When InP (F-43m) is measured, the formation enthalpy is -88.7 kJ/mol (298 K).
Task: estimate the DFT (PBEsol) result for rock-salt InP in Fm-3m.
Answer: formation enthalpy -0.03 eV per atom

Q: What does HSE06@PBE give for InAl2Sb2As in Imm2?
A: The calculated smallest direct gap is 1.193 eV.

Q: What does PBE0@PBE give for NaSbF6 in Fm-3m (+1.6% uniaxial strain along [110], other dimensions held)?
A: The calculated smallest direct gap is 8.193 eV.

Task: estimate the PET-OMat-S (machine-learned potential) result for ordered Cd0.8Hg0.2S in I-4m2 (applied [100]–[001] shear of +1.5%).
Answer: strain-induced change in total energy 0.482 meV/atom and shear stress τ 0.391 GPa

Q: What does PBE+U give for NaLiFe2F7 in Imma?
A: The cell volume per atom is 13.0 Å^3/atom.

Task: estimate the SevenNet-0+D3(BJ) (machine-learned potential) result for ordered Hf0.5Zr0.5O2 in P-4m2 ((001) in-plane biaxial strain of -0.8%).
Answer: strain-induced change in total energy 2.371 meV/atom and ⟨σ_∥⟩ (tension positive) -4.225 GPa

Q: What does AM05 give for CrTaO4 in Pmn21 (remark: doubtful: it includes the strain energy of another functional's geometry)?
A: The formation enthalpy is -2.34 eV per atom.

Task: estimate the PET-MAD-S 1.6 (machine-learned potential) result for ordered Ge0.5Si2.5N4 in Pm.
Answer: cell volume per atom 10.7 Å^3/atom

Q: What does PET-OMat-S (machine-learned potential) give for HgP2 in P43212?
A: The shear modulus (VRH average) is 28.17 GPa, the Young's modulus E in the Hill approximation is 71.94 GPa, the C11 is 79.38 GPa, the C12 is 36.81 GPa, the C13 is 40.58 GPa and the C33 is 90.86 GPa.

Q: What does PW91 give for Na3P in Fm-3m (on the lattice of Na3As)?
A: The calculated energy band gap is 0.28 eV.

Task: estimate the DFT (PBE) result for MgFeO2 in Pmmm ((001) in-plane biaxial strain of +0.5%).
Answer: longest center-to-vertex distance in the O coordination polyhedron 2.156 Å and relative change in the (001) interplanar spacing -0.433 %

Q: What does DFT (PBEsol) give for ordered HgS0.5Se0.5 in R3m (at the lattice parameters of Cd2SSe)?
A: The average nearest-neighbor distance is 2.553 Å and the mean Hg-site bond distance (CN = 4) is 2.584 Å.

Q: What does DFT (r2SCAN) give for ZrNb2N3 in I4/mmm?
A: The density is 7.842 g/cm³, the average nearest-neighbor distance is 2.190 Å, the unit cell dimension a is 3.156 Å, the unit cell dimension c is 13.56 Å and the mean Zr-site bond distance (CN = 6) is 2.219 Å.

Task: estimate the DFT (PBE) result for RhPt3O8 in P2/m.
Answer: cell volume per atom 11.0 Å^3/atom

Task: estimate the PET-OMat-S (machine-learned potential) result for ordered Sn0.25Si0.25Ge0.5 in P31m ((0001) in-plane biaxial strain of -3%).
Answer: strain-induced change in total energy 19.97 meV/atom and ⟨σ_∥⟩ (tension positive) -4.254 GPa

Q: What does rSCAN give for a sheet of SnTiS2Se2?
A: The density of states N(E) averaged over approximately E_F ± 0.2 eV is 0.180 states/eV per atom.

Q: What does DFT (r2SCAN) give for ordered Mg0.5Cd0.5Te in R3m?
A: The lowest zone-centre optic mode frequency (negative when imaginary) is 34.84 cm^-1.

Q: What does DFT (PBEsol) give for AlPO4 (aluminium phosphate) in I-4 (remark: without LO-TO splitting)?
A: The ω_max(Γ) is 1090 cm^-1.

Q: What does DFT-LDA give for ordered Cd0.5Zn0.5Se in P3m1?
A: The cell volume per atom is 24.3 Å^3/atom.

Q: What does DFT (PBEsol) give for LaYAl2O6 in I-42m (at 1.5 GPa)?
A: The harmonic mean of the directional hole effective masses is 1.052 m₀.

Task: estimate the DFT (PBEsol) result for Sr2GaVO6 in Fm-3m.
Answer: cell volume per atom 11.3 Å^3/atom

Experiment gives CsPd2F5 (Imma) a = 6.473, b = 7.853, c = 10.718 Å (diffraction, on the paper's own axes).
Task: estimate the DFT (PBE) result for CsPd2F5 in Imma ((001) in-plane biaxial strain of +2.25%).
Answer: unit cell dimension a 6.520 Å, lattice parameter b 8.280 Å, unit cell dimension c 11.13 Å, density 4.873 g/cm³, average nearest-neighbor distance 2.216 Å and shortest Cs–neighbor distance in the first coordination shell 3.189 Å

Task: estimate the PET-OMat-S (machine-learned potential) result for Sc4Al3Ru in Im-3m.
Answer: aggregate compressional wave velocity V_P 6.475 km s⁻¹, polycrystalline transverse sound velocity 3.779 km s⁻¹ and elastic Debye temperature θ_D 472.2 K

Q: What does DFT-LDA give for a sheet of GaSbSTe2 (remark: without LO-TO splitting)?
A: The ω_max(Γ) is 253 cm^-1.